Computed values

formula	symmetry	measured	functional	result
Sn2VNb5	P-4m2	-	PBE	density 8.54 g/cm³; energy above competing phases 20 meV/atom; cohesive energy 5.97 eV/atom; states at Fermi level 1.52 per eV per atom
AlZrF6	P-1	-	r2SCAN	theoretical least direct gap 1.17 eV
MgY3H4	P4/mmm	-	PBE	net moment 0.00 μB per atom
CsPCl6	R-3m	-	r2SCAN	energy of formation -1.09 eV per atom
K3Bi2P3O12	P-3	-	HSEsol	theoretical least direct gap 5.12 eV; theoretical band gap with spin-orbit coupling 4.13 eV; density 4.50 g/cm³; energy above competing phases 36 meV/atom
Sr2PCl	R-3m	-	r2SCAN+rVV10	energy of formation -1.98 eV per atom
MnNiO3	Pm-3m	MnNiO3 (R-3): saturation moment per atom 0.152 μB (0 K)	r2SCAN	net moment 0.78 μB per atom
ZnHgHf	P63/mmc	-	r2SCAN	theoretical band gap 0.00 eV
defect chalcopyrite In2CdTe4	I-4	volume 34.10 Å³/atom (diffraction)	r2SCAN	volume 36.4 Å³ per atom
Hf3Se	R3m	-	r2SCAN	theoretical band gap 0.00 eV
V4NaO8	P21/c	-	r2SCAN+U	density 4.27 g/cm³; energy above competing phases 39 meV/atom
Cu3CaNa2O6	C2/m	-	r2SCAN	net moment 0.08 μB per atom